Simulation summary

Within HSE06 hybrid DFT, rhombohedral In5NP2As2 [R3m] (ε_biax = -1.6% in the (0001) plane) is found to have a calculated band gap of 0.0 eV.
Within PET-OMat-S+D3(BJ) (machine-learned potential), Ba2Er2O5 [C2/m] (+2.25% biaxial strain in the (010) plane) is found to have an energy relative to the unstrained cell of 6.190 meV/atom and a mean in-plane stress, positive in tension of 2.467 GPa.
Within GFN1-xTB (tight binding), tetragonal ordered AlAs0.8Sb0.2 [I-4] is found to have a shear modulus (Hill average) of 25.99 GPa, a Young's modulus (Hill average) of 69.18 GPa, an elastic constant C11 of 96.77 GPa, an elastic constant C12 of 50.27 GPa, an elastic constant C13 of 57.43 GPa and an elastic constant C33 of 89.25 GPa.
In experiments on GaN (P63mc), the formation enthalpy is -130 kJ/mol (a quantity whose measured values have been debated). Within RPA@r2SCAN, tetragonal GaN (gallium nitride) [P42/mnm] is found to have an energy of formation of -0.6 eV per atom.
Within WC, B1 SrO (strained +2.4% in shear between [001] and [110]) is found to have a lowest optical phonon at the zone centre (negative if imaginary) of 219.7 cm⁻¹.
Within PET-MAD-S 1.6 (machine-learned potential), orthorhombic Nb6CN5 [Amm2] is found to have a volume of 12 Å³ per atom.
Within HSE06 hybrid DFT, tetragonal AcZn2PN4 [I-42m] (ε_biax = +2.25% in the (100) plane) is found to have a calculated band gap of 2.5 eV.
Within vdW-DF-C09, rhombohedral Ba3Sc4O9 (barium scandium oxide) [R-3] is found to have a volume of 14 Å³ per atom.
rhombohedral AgNa2LaI6 (silver sodium lanthanum iodide) [R3] was studied in r2SCAN+D3(BJ) (remark: doubtful: it includes the strain energy of another functional's geometry), where its energy of formation equals -1.5 eV per atom.
hexagonal ScCo3B2 (scandium cobalt boride) [P6/mmm] was studied in r2SCAN meta-GGA, where its density of states within about 0.4 eV of the Fermi level equals 0.552 states/eV per atom.
tetragonal Li3AgI4 (lithium silver iodide) [I-42m] was studied in r2SCAN+SOC, where its mean electron mass equals 0.34 electron masses.
Experimentally, InBr (Cmcm) has a smallest direct gap of 2.33 eV (2 K, polarised reflection). Within DFT (PBEsol), orthorhombic InBr (indium bromide) [Cmcm] is found to have a calculated smallest direct gap of 0.938 eV.
tetragonal Rb3CdH5 (rubidium cadmium hydride) [I4/mcm] (ε_biax = +2.4% in the (001) plane) was studied in revM06, where its calculated smallest direct gap equals 5.721 eV.
rhombohedral LiGeP [R3m] was studied in OFR2, where its calculated smallest direct gap equals 1.593 eV.
cubic Rb-Sr-Mg compound RbSrMg4 [F-43m] was studied in r2SCAN meta-GGA, where its bulk modulus equals 21 GPa.
Within r2SCAN meta-GGA, tetragonal CaPtSi3 (calcium platinum silicide) [I4mm] is found to have a resistivity at 300 K of 24 μΩ cm.